{"formula": "KAuMnS2", "sg": "I-4m2", "xc": "DFT-PBE", "remark": "not the ground state; doubtful: the gap is so narrow that the bands may be inverted", "electron effective mass [m₀]": 0.14}
{"formula": "barium lead titanium oxide (BaPbTi₂O₆)", "sg": "Imm2", "xc": "RPBE", "remark": "doubtful: it includes the strain energy of another functional's geometry", "enthalpy of formation [eV/atom]": -2.50}
{"formula": "Al₄PAs₃", "sg": "Cm", "case": "on the lattice of Ga4PAs3", "xc": "DFT-HSE06", "calculated E_g [eV]": 2.40}
{"formula": "SiGe", "sg": "P3m1", "xc": "GFN1-xTB (tight binding)", "mean atomic volume [Å3/atom]": 23.1}
{"formula": "SnSSe", "case": "2D sheet, +1% biaxial strain in its plane", "xc": "SCAN", "remark": "doubtful", "ionization potential (IP) [eV]": 6.82}
{"formula": "BiSbTe₃", "sg": "R3m", "xc": "r²SCAN+rVV10", "enthalpy of formation [eV/atom]": -0.20}
{"formula": "iron lead tantalum selenide (FePb₂TaSe₆)", "sg": "Fm3̄m", "xc": "LDA+U", "N(E) within ~0.2 eV of E_F [states/eV per atom]": 0.450, "spin polarisation near the Fermi level [%]": -40.06, "maximum local spin moment [Bohr magnetons]": 3.668}
{"formula": "MgCu3O4", "sg": "P3m1", "xc": "SevenNet-0 (machine-learned potential)", "enthalpy of formation [eV/atom]": -1.00}
{"formula": "Mg4Te3Se", "sg": "P-43m", "xc": "DFT-PBEsol", "harmonic mean of the directional hole effective masses [m₀]": 0.416}
{"formula": "Pt₈Ge₃Si₅", "sg": "Pm", "case": "-1% uniaxial strain along [100]", "xc": "DFT-r2SCAN", "longest Ge–neighbour distance in the first coordination sphere [Å]": 2.940, "mean strain normal to the load axis [%]": 0.351}
{"formula": "SnMg₂SiN₄", "sg": "I4̄", "case": "-1.6% uniaxial strain along [001]", "xc": "DFT-PBE", "unit cell dimension a [Å]": 4.772, "length of lattice vector c [Å]": 8.746, "volumetric mass density [g cm⁻³]": 4.193, "⟨d_NN⟩ [Å]": 1.896, "shortest Mg nearest-neighbour distance [Å]": 2.088, "longest Mg–neighbour distance in the first coordination sphere [Å]": 2.137}
{"formula": "silver aluminum sulfide (AgAlS₂)", "sg": "P3m1", "case": "+1% uniaxial strain along [1-100]", "xc": "DFT-PBEsol", "unit cell dimension a [Å]": 3.519, "length of lattice vector c [Å]": 6.739, "volumetric mass density [g cm⁻³]": 4.601, "⟨d_NN⟩ [Å]": 2.397, "shortest Ag nearest-neighbour distance [Å]": 2.390, "longest Ag–neighbour distance in the first coordination sphere [Å]": 2.657, "experiment": "unstrained AgAlS2 (chalcopyrite, I-42d): density = 3.94 g/cm³; unstrained AgAlS2 (P3m1): a = 3.5, c = 6.84 Å (diffraction)"}
{"formula": "NbSi₅C₆", "sg": "P3m1", "xc": "GFN1-xTB (tight binding)", "elastic modulus C33 [GPa]": 369.3, "elastic modulus C44 [GPa]": 73.28, "ν_H": 0.268, "polycrystalline longitudinal elastic wave velocity v_l [km s⁻¹]": 9.348, "transverse elastic wave velocity in the polycrystal [km s⁻¹]": 5.266, "Debye temperature derived from elastic moduli [K]": 768.1}
{"formula": "tungsten molybdenum oxide (WMoO₆)", "sg": "Pmma", "case": "-2% biaxial strain in the (100) plane", "xc": "DFT-PBE", "longest O–neighbour distance in the first coordination sphere [Å]": 1.915, "strain component in the direction normal to (100) [%]": 0.255}
{"formula": "Pb₂GeSiO₈", "sg": "Pm", "xc": "SCAN", "remark": "doubtful: it includes the strain energy of another functional's geometry", "enthalpy of formation [eV/atom]": -1.53}
{"formula": "SnCSi₂O₈", "sg": "P3m1", "case": "at 1.5 GPa", "xc": "HSE06@PBE", "calculated E_g [eV]": 4.81}